compound, space group, system, theory, remark, result, observed
Co, Fm-3m, +1% uniaxial strain along [111], PW91, -, density of states N(E) averaged over approximately EF ± 0.2 eV 1.191 states/eV per atom; average Fermi velocity 3.680 10⁵ m/s; spin polarization around the Fermi energy -74.23 %; maximum spin magnetic moment on a single atom 1.718 Bohr magnetons, "Co (cubic close-packed (fcc), nanocrystalline, Fm-3m): ordered moment = 1.8 μB (film, 21.6 nm, for Co, 300 K, SQUID magnetometry)"
monoclinic W₃Re, "P2/m, No. 10", -, PBE, -, softest optical mode frequency at q = 0 (negative if unstable) 104.4 cm⁻¹, -
trigonal ordered MoS₁.₅Se₀.₅, "P3̄m1, No. 164", +1% biaxial strain in the (0001) plane, PBE+D3(BJ), -, hole conductivity effective mass (directional harmonic mean) 0.781 mₑ; E_strained − E_unstrained 2.636 meV per atom; average in-plane stress (σxx + σyy)/2 (tensile > 0) 2.545 GPa, -
trigonal ordered W₀.₂₅Mo₀.₇₅SSe, "P3m1, No. 156", +1.2% biaxial strain in the (0001) plane, GFN1-xTB (tight binding), doubtful: it relaxed to a cell whose proportions differ from the given one's by over 8%, V/N 19 Å³ per atom, -
rhombohedral RbBiO₂, "R3̄m, No. 166", -, MACE-MPA-0 (machine-learned potential), -, V/N 19 Å³ per atom, -
C11b MoSi₂, -, +1% biaxial strain in the (110) plane, optB86b-vdW, -, density of states N(E) averaged over approximately EF ± 0.2 eV 0.090 states/eV per atom, -
orthorhombic HgMg₂S₂Se, "Imm2, No. 44", -, SevenNet-0+D3(BJ) (machine-learned potential), -, softest optical mode frequency at q = 0 (negative if unstable) 47.36 cm⁻¹, -
trigonal Mo₂NiCo, "P3m1, No. 156", -, r²SCAN, -, V/N 13 Å³ per atom, -
rhombohedral Sn₄P₃, "R3̄m, No. 166", "+1.5% uniaxial strain along [11-20], other dimensions held", PBE, -, density of states N(E) averaged over approximately EF ± 0.2 eV 0.325 states/eV per atom; E_strained − E_unstrained 1.663 meV per atom; uniaxial stress (tension positive) 1.500 GPa, -
hexagonal WTaS₄, "P6̄m2, No. 187", -, LDA, -, V/N 18 Å³ per atom, -
tetragonal Co₂B, "I4/mcm, No. 140", +1% biaxial strain in the (001) plane, SevenNet-0 (machine-learned potential), -, E_strained − E_unstrained 1.921 meV per atom; average in-plane stress (σxx + σyy)/2 (tensile > 0) 3.432 GPa, -
α-Al₂O₃, "R3̄c, No. 167", -, HSE06, -, calculated energy gap 7.7 eV, "band gap = 8.8 eV (α, 300 K)"
Ba3ZrTi2O9, Amm2, -, r²SCAN, -, a-axis lattice constant 4.080 Å; unit cell dimension b 5.748 Å; lattice constant c 17.25 Å; ρ_calc 6.098 g/cm³; mean nearest-neighbor separation 2.142 Å, -
In2Ga2SSe3, R3m, +0.8% biaxial strain in the (0001) plane, revPBE+D3(BJ), -, calculated min. direct gap 0.360 eV, -
cubic HfCo₂, "Fd3̄m, No. 227", at 6 GPa, PBE, -, V/N 13 Å³ per atom, HfCo2 (Fd-3m) at ambient pressure: volume = 13.68 Å³/atom (diffraction)
TaSTe, -, 2D slab, PBE, -, calculated energy gap 0.0 eV, -
rhombohedral Li₂SbTaO₆, "R3, No. 146", -, r²SCAN, -, calculated min. direct gap 3.666 eV, -
delafossite ScCuO₂, "R3̄m, No. 166", at 1.5 GPa, rigid-ion Morse (force field), -, V/N 13 Å³ per atom, ScCuO2 (R-3m) at ambient pressure: volume = 12.75 Å³/atom (diffraction)
VSe₂, -, "2D slab, +1% uniaxial strain along a shortest lattice vector", r²SCAN, not the ground state; doubtful, magnetic moment 0.3 μ_B/atom, -
trigonal GeBi₄Te₇, "P3̄m1, No. 164", +3.6% uniaxial strain along [11-20], HSE06@PBE, "doubtful: the step to a band edge, which was taken from another method's bands, may not hold here", calculated energy gap 0.5 eV, "unstrained GeBi4Te7 (P-3m1): band gap = 0.21 eV (powder, temperature dependence of resistivity in the intrinsic region)"
rhombohedral FePtNi₂, "R3̄m, No. 166", -, PBEsol, -, calculated energy gap 0.0 eV, -
monoclinic YScInN₃, "C2/m, No. 12", C2/m order with 57% unlike pairs, LDA, doubtful: it includes the strain energy of another functional's geometry, "E − E(C2/m order, 71% unlike pairs) -14.20 meV per atom", -
rhombohedral ScInO₃, "R32, No. 155", +1% biaxial strain in the (0001) plane, PBE0, -, calculated min. direct gap 5.309 eV, -
MnNi2Al, Fm-3m, -, LDA, -, magnetic moment 1.0 μ_B/atom, -